First-principles data

InP (space group F-43m, no. 216) ((110) biaxial tension, equal in-plane strains, zero out-of-plane normal stress) was studied in RPBE (remark: not checked against measurements), where its ideal biaxial strength (first peak of the true stress) equals 9.00 GPa and its engineering biaxial strain at the peak stress equals 16 %.

An O atom (bonded to 2 In, 1 Ga and 1 Zn; 3.89 Å from the defect) at an O vacancy holding one H (charge +1; as H on metal; the missing O was bonded to 3 In and 1 Ga; nearest metals In at 1.9 Å, In at 2.2 Å, In at 2.6 Å, Ga at 2.7 Å and In at 3.8 Å) in amorphous phase of In-Ga-Zn-O with 3:2:1 cation stoichiometry was studied in HSE06 on r2SCAN geometries (remark: such values missed their lab check; a learned potential made the glass), where its quadrupole coupling C_Q of ¹⁷O equals -2.87 MHz.

Experimentally, PdZn (P4/mmm) has a = 2.899, c = 3.346 Å (diffraction). L10 PdZn was studied in PBEsol, where its lattice constant a equals 2.8604 Å and its lattice constant c equals 3.3501 Å.

Within rev-vdW-DF2//r2SCAN+rVV10, bis(diethylamino)silane adsorbed on amorphous Si<sub>3</sub>N<sub>4</sub> with surface densities of 4.3 NH<sub>2</sub> and 4.3 NH per nm² (2.33 nm² supercell) (remark: not checked against measurements; one patch of a glass that a learned potential made; the slab has a lower form) is found to have a molecular adsorption energy (negative if bound) of -0.81 eV.

Within r2SCAN+SOC + Boltzmann transport with a constant mean free path, Sr<sub>4</sub>In<sub>2</sub>N (space group I4<sub>1</sub>/amd, no. 141) (r2SCAN-relaxed structure) (remark: the same calculation in r2SCAN missed its lab check; so anisotropic that a polycrystal's value can lie far from the mean) is found to have an apparent carrier density from the size of the mean Hall coefficient at 295 K of 0.459 ×10²² cm⁻³ and a Hall mobility at 295 K per nm of mean free path of 3.24 cm²/(V s).

Within r²SCAN, interstitial gold (Au<sub>i</sub>) diffusion in Ta<sub>2</sub>N (space group P-31m, no. 162) is found to have a Bader charge of Au (at the transition state) of -1.11 e, a magnetic moment of Au (at the transition state) of 0.0 μB, a relaxation volume (at the transition state) of 21.0 Å³, a shortest Au-Ta distance (at the transition state) of 2.34 Å and a shortest Au-N distance (at the transition state) of 2.75 Å.

Within rev-vdW-DF2, one In-for-Si substitution 0.5 Å deep in tetragonal WSi<sub>2</sub>(112) with Si termination is found to have a height of In above the clean surface's top atoms of 0.11 Å, a displacement of In from the lattice site of 0.63 Å, a distance from In to the nearest Si of 2.78 Å, a distance from In to the nearest W of 2.91 Å, a Bader charge of In of 0.26 e and a largest displacement of a host atom of 0.18 Å.

The reaction OH* + PhPO3H2 → C6H6O3P* + H2O (with further changes of bonds; PhPO3H2 = phenylphosphonic acid) on a-HfO<sub>2</sub> with an OH site density of 6.7 sites/nm² (at a gas pressure of 10 Pa, in a 1.19 nm² simulation cell) was studied in transition-state theory on r2SCAN+rVV10 (remark: this method missed its lab check on sticking probabilities; one patch of a glass that a learned potential made; other bonds change too; with estimated vibrations), where its log10 of the net rate per site in s⁻¹, ignoring competing reactions (150 °C) equals 4.3, its log10 of the net rate per site in s⁻¹, ignoring competing reactions (250 °C) equals 4.3, its log10 of the net rate per site in s⁻¹, ignoring competing reactions (350 °C) equals 4.2 and its log10 of the net rate per site in s⁻¹, ignoring competing reactions (450 °C) equals 4.2.

Within ωB97M-V//ωB97X-D3(BJ), the gas-phase dissociation InMe(NMe3)⁺ → In(NMe3) + CH3⁺ (remark: not checked against measurements) is found to have a dissociation energy at 0 K of 5.67 eV.

oxygen interstitial defect in a-In-Ga-O, In/Ga = 1/1 (mean across sites) was studied in HSE06 (relaxed in HSE06) (remark: a learned potential made the glass; not checked against measurements, and a related check on crystals missed), where its transition level below conduction band (0/-1) equals 0.64 eV, its transition level below conduction band (-1/-2) equals 1.30 eV, its transition level above valence band (0/-2) equals 1.73 eV, its transition level above valence band (0/-1) equals 2.06 eV and its transition level above valence band (-1/-2) equals 1.40 eV.

Within r²SCAN, a Ga atom (bonded to 4 O; to 5 O without the defect; 2.27 Å from the defect) at an O vacancy (charge +2; the missing O was bonded to 2 Ga and 1 Zn; nearest metals Zn at 2.2 Å, Ga at 2.3 Å, Ga at 2.3 Å, Ga at 3.0 Å and Ga at 3.2 Å) in amorphous phase of In-Ga-Zn-O with 1:2:1 cation stoichiometry (remark: not checked against measurements; a learned potential made the glass; without the cell's charged background, about 0.2 eV higher per unit of positive charge; with the core hole its sign may differ) is found to have an initial-state Ga 1s binding-energy shift (relative to its element's mean in the defect-free film) of 0.56 eV and an initial-state Ga 1s binding-energy shift (relative to the same atom without the defect) of 0.60 eV.

An O atom (bonded to 3 Ga at 1.83 to 1.99 Å) in a-InGaO (In:Ga = 1:2) (quenched, defect-free, sample ID 2) was studied in r²SCAN (remark: such values missed their lab check; a learned potential made the glass), where its quadrupole coupling C_Q of ¹⁷O equals 5.33 MHz and its field-gradient asymmetry η equals 0.26.

(La, P)-codoped t-HfO<sub>2</sub> (P42/nmc) with dopants on 9.38% and 9.38% of cation sites, respectively (unstressed, disorder represented by a single Hf<sub>26</sub>La<sub>3</sub>P<sub>3</sub>O<sub>64</sub> quasirandom cell) was studied in r2SCAN+rVV10 (remark: the tetragonal cell is distorted, and is tetragonal only on average), where its effective coordination number of La equals 7.4, its mean bond length of La equals 2.418 Å, its effective coordination number of Hf equals 6.1, its mean bond length of Hf equals 2.113 Å, its effective coordination number of P equals 4.0 and its mean bond length of P equals 1.561 Å.

Within r²SCAN, an interstitial hydrogen atom neighboring an arsenic-for-silicon substitution in 4H-SiC (4H polytype, charge state 0, point group Cs) is found to have a mean distance from H to 3 Si neighbours (for the defect's H) of 1.804 Å and a net spin moment of 0 μB.

HexSH adsorbed on bare TiN(100) (molecularly adsorbed at 0.86 per nm²) was studied in vdW-DF2, where its shortest bond from adsorbate S to surface Ti equals 2.82 Å.

Within ωB97M-V/SMD//B3LYP-D4 with 12 explicit outer waters, H<sub>3</sub>SiO<sub>4</sub>⁻(aq) (singlet, protonated at O ×3; ligand, in any protonation state: silicate) is found to have a mean total intrinsic atomic orbital charge on the outer waters of -0.26 e.

Within LDA, a parallel bilayer of BN sliding from Ab Bc to Ab Ca stacking (at +2% biaxial strain, sites lettered from the bottom, anions in capitals) (remark: the same calculation in r2SCAN+rVV10 missed its lab check) is found to have a width of a shear domain wall (Frenkel-Kontorova model) of 6.26 nm.

Within r²SCAN, an O atom (bonded to 2 Ga and 1 Zn; 3.46 Å from the defect) at an O vacancy (charge +2; the missing O was bonded to 2 Ga and 1 Zn; nearest metals Zn at 1.9 Å, Ga at 2.2 Å, Zn at 2.5 Å, Zn at 2.6 Å and Ga at 2.9 Å) in amorphous phase of In-Ga-Zn-O with 1:1:2 cation stoichiometry (remark: such values missed their lab check; a learned potential made the glass; includes a lasting rearrangement of the glass) is found to have a quadrupole coupling C_Q of ¹⁷O of 5.47 MHz and a field-gradient asymmetry η of 0.78.

Within binary-encounter-Bethe (BEB) theory on Hartree-Fock orbitals with an ωB97M-V threshold, gaseous SnMe(CF3) (name: methyl(trifluoromethyl)tin) (remark: not checked against measurements) is found to have an electron-impact ionization rate coefficient (Maxwellian electrons, kT = 2 eV) of 3.5e-16 m³/s, an electron-impact ionization rate coefficient (Maxwellian electrons, kT = 3 eV) of 2.4e-15 m³/s, an electron-impact ionization rate coefficient (Maxwellian electrons, kT = 5 eV) of 1.4e-14 m³/s and an electron-impact ionization rate coefficient (Maxwellian electrons, kT = 10 eV) of 6.9e-14 m³/s.

Within PBEsol on HSE06 geometries, the model's 18 Ge atoms bonded to three Si and one Ge in the Si0.75Ge0.25 in a stack of film of SiO<sub>2</sub> on (001) Si<sub>0.75</sub>Ge<sub>0.25</sub> fully strained to Si (remark: atoms' shifts narrowly missed their lab check; one small model of the interface; the alloy is an ordered stand-in) is found to have a mean initial-state Ge 2p binding-energy shift (relative to the mean line inside the Si0.75Ge0.25) of -0.01 eV, a lowest initial-state Ge 2p binding-energy shift (relative to the mean line inside the Si0.75Ge0.25) of -0.13 eV and a highest initial-state Ge 2p binding-energy shift (relative to the mean line inside the Si0.75Ge0.25) of 0.04 eV.

Within rev-vdW-DF2, the reaction CO2* → CO* + O* on Si-terminated CoSi2(111) precovered with 3.6 CO per nm² (surface cell area 1.12 nm²) (remark: not checked against measurements) is found to have a reaction energy (each species adsorbed separately) of 0.58 eV.

MoSSe on MoSe<sub>2</sub> (bilayer, AbA CbC, S-Mo-Se bottom to top) (atomic planes listed from the bottom, A/B/C for anions, layers strained to share one in-plane unit cell) was studied in HSE06 on r2SCAN+rVV10 geometries (remark: not checked against measurements), where its calculated band gap equals 1.2 eV.

Within r2SCAN+rVV10, the removal of one surface atom as Al(g) on aluminum (111) surface, bare before adsorption, with 7.3 × 10¹⁴ N atoms/cm² adsorbed (0.83 nm² surface cell) (remark: not checked against measurements; a rebuilt layer, which a real surface needn't reach; an upper bound) is found to have a removal energy (at the easiest site found, with any ligands taken from the surface) of 3.85 eV.

Within harmonic transition-state theory on optB88-vdW//rev-vdW-DF2, the elementary step Nb(CH<sub>3</sub>O)* + H* → Nb* + CH<sub>3</sub>OH* on NbSi<sub>2</sub>(10-12) with Si termination (remark: the same calculation in rev-vdW-DF2 missed its lab check on barriers; a much lower path may exist) is found to have a log10 of the forward rate constant in s⁻¹ (200 °C, per site at unit coverages) of -13.4, a log10 of the forward rate constant in s⁻¹ (300 °C, per site at unit coverages) of -8.9 and a log10 of the forward rate constant in s⁻¹ (400 °C, per site at unit coverages) of -5.8.